Compound  Symmetry  Method  Remark  Result  expt.
tetragonal TcIr$_{2}$  I4/mmm  r2SCAN meta-GGA  -  volume 14 Å3/atom  -
Rb3SbO3  P213  r2SCAN meta-GGA  -  formation energy from the elements -1.6 eV/atom  -
PbLaO2Br  Cmcm  HSE06 hybrid DFT  -  total (electronic + ionic) dielectric constant 21  -
orthorhombic Li$_{2}$Hg$_{3}$PbBi$_{4}$  Pmmm  r2SCAN+rVV10  -  total solar absorptance of a smooth, flat surface 15 %; plasmonic quality factor −ε$_{1}$/ε$_{2}$ at 633 nm 2.11; optical reflectance for 633 nm light 86 %; daylight transmittance at a film thickness of 10 nm 25 %; reflectance difference between polarizations at 633 nm 7 points; intermediate-to-maximum principal plasma frequency ratio 0.81  -
triclinic (Br$_{2}$)(ICl)$_{2}$  P$\bar{1}$  HSE06+D3  -  computed minimum direct band gap 2.44 eV; ρ 3.90 g cm⁻³  -
AgScS2  R3m  r2SCAN meta-GGA  -  high-frequency relative permittivity 7.44; lowest optic-mode frequency ω$_{opt}$,min 37 1/cm; maximum zone-center phonon frequency with LO-TO splitting 399 1/cm; vibrational frequency of silver moving in phase with its own copies 83 1/cm  -
Cs2ScGaBr6  Fm-3m  r2SCAN+rVV10  -  net spin moment 0.0 μB per atom  -
hexagonal SrPt$_{3}$Al$_{2}$  P6/mmm  PBEsol with the coupling to phonons  -  electronic heat capacity coefficient γ$_{el}$ 4.70 mJ/(mol K²)  -
tetragonal Ca$_{2}$BrF$_{2}$  P4/nmm  HSE06+D3  -  volume 20 Å3/atom  -
ramsdellite-type TiO$_{2}$  -  r2SCAN meta-GGA  without LO-TO splitting  highest Γ-point phonon frequency 864 1/cm  TiO2 (rutile, P42/mnm): highest zone-centre phonon = 826 cm⁻¹ (Raman)
NaBaBiCl6  P312  r2SCAN+rVV10  -  volume 31 Å3/atom  -
monoclinic NbO$_{2}$Cl  P2$_{1}$/m  r2SCAN+rVV10  -  effective mass of electrons 0.79 m_e  -
tetragonal WSBr$_{4}$  I4  HSE06 with spin-orbit coupling  -  HSE06 single-axis weight of the spin polarisation at the bottom of the conduction band 50 %; HSE06 spin-splitting energy ΔE at the CBM 60 meV; HSE06 band gap including spin-orbit coupling 2.10 eV; spin splitting at the top of the valence band with the HSE06 hybrid functional 63 meV; linear spin-splitting coefficient at the conduction band minimum (HSE06) 0.29 eV Å; overall single-axis fraction of the CBM spin texture (HSE06) 50 %  -
KZn(BH4)Cl2  P21/m  r2SCAN+rVV10  -  volume 16 Å3/atom  -
rhombohedral Tb$_{2}$GeTe  R$\bar{3}$m  PBEsol, harmonic  -  lowest non-acoustic phonon frequency at Γ using the PBEsol functional (negative values denote imaginary modes) 99 1/cm; highest zone-centre vibrational frequency in PBEsol neglecting LO–TO splitting 179 1/cm; PBEsol-calculated frequency of the lowest-lying cell-doubling phonon (negative for an unstable mode) 54 1/cm; largest imaginary phonon frequency from PBEsol (shown as negative, 0 if none) 0 1/cm; upper edge of the PBEsol phonon spectrum 192 1/cm; average phonon wavenumber in GGA-PBEsol 119 1/cm  -
rhombohedral BaCuF  R$\bar{3}$m  r2SCAN meta-GGA  -  net spin moment 0.0 μB per atom  -